Computed values

Compound	Space group	System	Method	Remark	Result	measured
In₂GaAlO₆ (indium gallium aluminum oxide)	R3, rhombohedral	-	AM05	-	calculated band-gap energy 2.1 eV	-
AlNb₄C₃ MAX phase	-	at p = 4 GPa	PBE	-	density of states N(E) averaged over approximately EF ± 0.4 eV 0.294 states/eV per atom	-
Nb₈AsP₇	C2, monoclinic	-	PBE	-	cell volume per atom 16 Å³/atom	-
α-strontium disilicide	-	(111) biaxial strain, ε = -1.5%	r2SCAN	-	cell volume per atom 23 Å³/atom	unstrained SrSi2 (P4332): volume 23.04 Å³/atom (diffraction)
Ca₂PbZrO₆ (calcium lead zirconium oxide)	Fm3̄m, cubic	-	LAK	-	cell volume per atom 15 Å³/atom	-
FePdNiPt intermetallic	P4/mmm, tetragonal	(001) biaxial strain, ε = +1.2%	EAM (force field)	-	strain energy 1.568 meV atom⁻¹; average in-plane stress (tensile positive) 1.482 GPa	-
TaWS2Se2	P3m1	+1% biaxial strain in the (0001) plane, other dimensions held	LDA	-	density of states N(E) averaged over approximately EF ± 0.4 eV 0.342 states/eV per atom	-
Nb₂Al₃C₄ (niobium aluminum carbide)	P6₃/mmc, hexagonal	-	r2SCAN	-	density of states N(E) averaged over approximately EF ± 0.4 eV 0.141 states/eV per atom	-
KBiZr₂O₆ (potassium bismuth zirconium oxide)	Fm3̄m, cubic	-	PBE	doubtful	CBM effective mass 0.26 m_e	-
Zn2SSe	Cm	+1.8% shear strain between [001] and [010]	HSE06@PBE	-	calculated band-gap energy 2.8 eV	-
Ta₂VTiSi₄ (tantalum vanadium titanium silicide)	Pmm2, orthorhombic	-	r2SCAN	-	cell volume per atom 15 Å³/atom	-
LiAg intermetallic	Cmcm, orthorhombic	-	r2SCAN	doubtful	avg. NN distance rNN 2.691 angstrom; length of lattice vector c 4.593 angstrom	-